First-principles data

Within DFT-PBE, HfMoWTiO8 [Pmmm] (-2% biaxial strain in the (100) plane) is found to have a maximum distance from Mo to its first-shell neighbors of 2.043 Å and an out-of-plane strain ε⊥ for the (100) orientation of 2.953 %.
NbTi2Al6 [C222, no. 21] was studied in DFT-PBEsol, where its volume per atom equals 16.5 Å^3/atom.
AgCrSe2 (silver chromium diselenide) [R3m, no. 160] ((0001) plane strained biaxially by +1%) was studied in PBE0, where its computed Eg equals 1.57 eV. In experiments on unstrained AgCrSe2 (ordered layered phase, R3m), the band gap is 0.5 eV (single crystal, optical conductivity from reflectivity).
Within MACE-MPA-0 (machine-learned potential), Pd3Ni3Mg2N2 [P4mm, no. 99] (remark: doubtful: it relaxed to a cell whose proportions differ from the given one's by over 8%) is found to have an elastic stiffness coefficient c11 of 209.2 GPa, an elastic stiffness coefficient c12 of 101.8 GPa, an elastic stiffness coefficient c13 of 117.9 GPa, an elastic stiffness coefficient c33 of 186.7 GPa and an elastic stiffness coefficient c44 of -51.94 GPa.
Within DFT-PBEsol, LiCdPO4 [Pnma, no. 62] is found to have a computed Eg of 3.32 eV.
Cr3WMo2N6 [Cm, no. 8] (-2% [010] uniaxial strain) was studied in SevenNet-l3i5 (machine-learned potential), where its energy difference ΔE with respect to the unstrained lattice equals 3.967 meV/atom and its σ (uniaxial, tension positive) equals -7.163 GPa.
C15 ScAl2 (pressurized to 3 GPa) was studied in DFT-PBE, where its volume per atom equals 17.6 Å^3/atom.
Within PET-OMat-S (machine-learned potential), NbPC [R-3m, no. 166] (remark: doubtful: it includes the strain energy of another functional's geometry) is found to have a formation energy from the elements of 0.49 eV per atom.
Ti4CoAl7 [Imm2, no. 44] ((001) plane strained biaxially by -4.5%) was studied in SCAN, where its computed Eg equals 0.00 eV.
Within DFT-PBE, sibirskite (CaHBO3) ((001) plane strained biaxially by -1%) is found to have a volume per atom of 10.9 Å^3/atom. In experiments on unstrained CaHBO3 (P21/c), the volume is 10.61 Å³/atom (diffraction).
Within LAK, SmMn2Si2 [I4/mmm, no. 139] is found to have a magnetic moment per atom of 2.01 μB per atom.
Co2Pd4Ge2Si [Pm, no. 6] was studied in DFT-PBE, where its volume per atom equals 14.3 Å^3/atom.